Na2Mg2P3O9N (P213): theory against experiment

Volume
- calculated, r2SCAN: 11.6 Å³/atom
- expt.: 11.62 Å³/atom (300 K, diffraction)